First-principles data

Experiment gives ScNbO4 (monoclinic wolframite-type, P2/c) at ambient pressure a band gap of 4.8 eV (powder, UV-vis diffuse reflectance).
Task: estimate the PBEsol result for tetragonal ScNbO₄ (scandium niobate) [P4̄m2] (under 9 GPa pressure).
Answer: calculated band gap 1.79 eV